Simulation summary

According to HISS, the (101) surface of Ca3Al2O6 (space group I4/mmm) (7.2 Å film) has an electron affinity χ of 1.54 eV.
Measurements on Mg3BN3 (P63/mmc) find a volume of 12.46 Å³/atom (diffraction). According to r2SCAN+D4, magnesium boron nitride (space group P6_3/m) has a mean atomic volume of 10.0 Å³/atom.
According to HSE, Li2TiN2 (space group P-3m1) has a computed direct band gap of 2.634 eV.
According to MACE-MPA-0 (machine-learned potential), a neutral As vacancy (site 4 of 4) in In7N2PAs4 (space group Imm2) (28-atom cell, μi = μi(pure element)) has an energy of formation of 1.53 eV.
At the GGA-PBEsol level, a Pt atom occupying an In lattice site in silver indium telluride (space group I-42d) (on 1 of 8 sublattice sites) shows a computed electronic gap between occupied and empty levels of 0.000 eV.
At the vdW-DF3-opt2 level, Nb3Te (space group Pm-3n) shows a mean atomic volume of 18.2 Å³/atom.
According to rMS-RPBEl, a Cd atom occupying an In lattice site in Ba5Pt2In (space group Fmmm) (on 1 of 4 sublattice sites) has a ΔE_sub of 0.40 eV.
According to r2SCAN+SOC, RbCuTe3 (space group C2/c) has a mean atomic volume of 33.1 Å³/atom.